DFT results

formula, symmetry, experimental value, method, volume [Å³/atom]
rhombohedral graphite (C), -, volume 8.74 Å³/atom (diffraction), LDA, 8.6
TaZrTeS3, No. 6, -, PBE+D3(BJ), 21.9
Ta2TiNbB4, No. 10, -, PBEsol, 11.7
MgAg3, No. 139, MgAg3 (Pm-3m): volume 17.34 Å³/atom (diffraction), PET-OMAD-S (machine-learned potential), 16.9
Zn8S6SeTe, No. 8, -, SCAN, 20.7
AlIn3P2Sb2, Fmm2, -, PET-MAD-S 1.6 (machine-learned potential), 28.6
cubic LaAlO3, -, volume 11.08 Å³/atom (diffraction), PBE, 11.1
HfTiCN, No. 156, -, PET-OMAD-S (machine-learned potential), 10.8